First-principles data

Task: estimate the BEEF-vdW result for Zr2CuZn6(10-10) surface in P-3m1, #164 (d_slab = 9.3 Å).
Answer: DOS near EF (about ±0.2 eV) 0.624 states/eV per atom

Task: estimate the DFT (PBEsol) result for ZnSb2 in P21/c, #14.
Answer: E_form 0.02 eV atom⁻¹

Experimentally, UCu2Si2 (I4/mmm) has a saturation moment per atom of 0.31 μB (single crystal, 4.2 K, magnetisation).
Task: estimate the DFT (PBEsol) result for UCu2Si2 in I4/mmm.
Answer: magnetic moment per atom 0.46 μB per atom

Task: estimate the r2SCAN meta-GGA result for MnPt6Ni5(001) surface in P2/m, #10 (d_slab = 6.5 Å) (remark: doubtful: it includes the strain energy of another functional's geometry).
Answer: γ_surf 1.71 J/m2

Task: estimate the DFT (PBEsol) result for Ni3Ga2Al(11-20) surface in P-3m1, #164 (d_slab = 8.1 Å).
Answer: work function φ 4.83 eV

Task: estimate the r2SCAN+SOC result for WSi in P4/nmm, #129.
Answer: DOS near EF (about ±0.4 eV) 0.255 states/eV per atom

Q: What does DFT-LDA give for K2CaBr4 in C2/m?
A: The conduction-band effective mass is 0.73 m_0.

Q: What does r2SCAN+rVV10 give for a substitutional Ta impurity at the Mo site (Ta_Mo) (15-fold site) in Mo3NiB3 in Cmcm, #63 (sublattice concentration 1/18)?
A: The substitutional energy is -0.77 eV.

Task: estimate the HSE06 hybrid DFT result for LaScGa2(110) surface in Fm-3m, #225 (d_slab = 7.5 Å) (remark: doubtful: it includes the strain energy of another functional's geometry).
Answer: γ_surf 1.07 J/m2

Q: What does v2-sregTM give for AlSnS2 in I4/mcm, #140?
A: The DOS near EF (about ±0.2 eV) is 0.326 states/eV per atom.

Task: estimate the BEEF-vdW result for Cd4ZnSe2Te3(010) surface in Imm2, #44 (d_slab = 8.8 Å).
Answer: valence band maximum below the vacuum level 5.56 eV

Task: estimate the SG4 result for ordered Hg0.5Zn0.5Se(010) surface in Cm, #8 (d_slab = 10.3 Å).
Answer: electron affinity (EA) 4.43 eV

When Nb3Ga (Pm-3n) is measured, the band gap is 0 eV (a metal, no gap).
Q: What does r2SCAN meta-GGA give for A15 Nb3Ga in Pm-3n, #223?
A: The calculated VBM–CBM gap is 0.00 eV.

Q: What does PET-OMAD-S (machine-learned potential) give for InAlPSb in P3m1, #156?
A: The E_form is -0.16 eV atom⁻¹.

Task: estimate the DFT (PBEsol) result for BaV2CoO8(10-10) surface in P-3, #147 (d_slab = 13.4 Å).
Answer: γ_surf 0.60 J/m2

Q: What does r2SCAN+D3(BJ) give for a nanosheet of PtSe2Br2 in C2/m, #12 (1L nanosheet)?
A: The electron affinity (EA) is 5.32 eV.

Q: What does HSE06 hybrid DFT give for Nb2Te(110) surface in C2/m, #12 (d_slab = 10.2 Å)?
A: The work function φ is 3.67 eV.

Q: What does optB88-vdW give for a neutral interstitial C atom (C_i) in Ca3MgPd8 in Cm, #8 (relative to the pure elements, supercell of 36 atoms) (remark: doubtful: it includes the strain energy of another functional's geometry)?
A: The energy of formation is 2.04 eV.

Q: What does PET-OMAD-S (machine-learned potential) give for CdAl4AsP3S in Pm?
A: The E_form is -0.56 eV atom⁻¹.

Task: estimate the DFT (PBEsol) result for SrZnGa in P63/mmc (remark: doubtful: the k-mesh, or the interpolation on it, may be too coarse).
Answer: a-axis lattice constant 4.543 Å and c-axis length 7.950 Å

Q: What does MACE-MPA-0 (machine-learned potential) give for a substitutional H impurity at the O site (H_O) (site 1 of 3) in high-pressure UO3 (sublattice concentration 1/24)?
A: The substitutional energy is 3.11 eV.

Task: estimate the DFT (PBEsol) result for a neutral Al vacancy in YPd3Al2 in P63/mmc (36-atom cell).
Answer: DOS near EF (about ±0.4 eV) 0.452 states/eV per atom

When Rh (phase not stated) is measured, the work function is 4.8 eV (value at 0 K, vacuum thermionic emission).
Q: What does rMS-RPBEl give for Rh(0001) surface in R-3m, #166 (d_slab = 4.4 Å)?
A: The work function φ is 5.02 eV.

Q: What does rVV10 give for a substitutional Fe impurity at the Mo site (Fe_Mo) (site 4 of 4) in ordered MoS1.75Te0.25 in P3m1, #156 (sublattice concentration 1/12) (remark: doubtful)?
A: The substitutional energy is 1.74 eV.